According to PBEsol, CaIrO3-type MgSiO$_{3}$ (under uniaxial strain of +2.4% in the [100] direction) has a cell volume per atom of 8 Å³/atom. In the lab, unstrained MgSiO3 (Pbca) shows a volume of 10.43 Å³/atom (diffraction).
At the PBEsol level, spinel ZnGa$_{2}$O$_{4}$ (+1% (001) biaxial strain) shows a cell volume per atom of 10 Å³/atom.
According to MACE-MPA-0+D3(BJ) (machine-learned potential), In$_{3}$GaPAs$_{3}$ (P3m1) has a cell volume per atom of 27 Å³/atom.
At the r2SCAN+rVV10 level, Sn2GeZnO4 (Pm) shows a cell volume per atom of 17 Å³/atom.
According to PBEsol, Ir$_{3}$Co$_{4}$Rh (P4mm) (under 1.5 GPa) has a cell volume per atom of 12 Å³/atom.
According to PBEsol, Pb$_{3}$Sn$_{3}$S$_{2}$Te$_{4}$ (P4mm) has a cell volume per atom of 30 Å³/atom.
According to HSE12s+SOC, L10 TiIr (under uniaxial strain of -0.8% in the [001] direction) has a cell volume per atom of 15 Å³/atom. Experiment gives unstrained TiIr (P4/mmm) a volume of 15.21 Å³/atom (diffraction).
At the HSE06 level, UIrGa$_{5}$ (P4/mmm) shows a cell volume per atom of 18 Å³/atom. As measured, it has a volume of 17.96 Å³/atom (diffraction).